{"compound": "Co2B", "space_group": "I4/mcm, No. 140", "system": "external pressure of 8 GPa", "method": "hybrid DFT (HSE06)", "V/N [A^3/atom]": 8.4, "measured": "Co2B (I4/mcm) at ambient pressure: volume 8.85 Å³/atom (diffraction)"}
{"compound": "ordered Al0.25Ga0.75Y", "space_group": "P4/mmm, No. 123", "method": "DFT (PBEsol)", "K_0 [GPa]": 70}
{"compound": "GeSb2S2Te2", "space_group": "R3m, No. 160", "method": "optB88-vdW", "elastic constant C44 [GPa]": 23.54, "Poisson's ratio (Voigt–Reuss–Hill average)": 0.250}
{"compound": "Ti4TaCo3", "space_group": "P4/mmm, No. 123", "method": "WC", "V/N [A^3/atom]": 13.7}
{"compound": "Cd2Sn3O8", "space_group": "C2/m, No. 12", "method": "DFT (PBEsol)", "V/N [A^3/atom]": 13.6}
{"compound": "Rb2In2PbSn", "space_group": "P4mm", "system": "+3.6% shear strain between [001] and [110]", "method": "WC", "calculated band gap [eV]": 0.00}
{"compound": "Al4NP2As", "space_group": "P-4m2, No. 115", "method": "hybrid DFT (HSE06)", "heat of formation [eV per atom]": -0.68}
{"compound": "TaCo3", "space_group": "Fmmm, No. 69", "method": "DFT (PBEsol)", "remark": "doubtful: it relaxed to a cell whose proportions differ from the given one's by over 8%", "V/N [A^3/atom]": 11.8, "measured": "TaCo3 (Pm-3m): volume 12.36 Å³/atom (diffraction)"}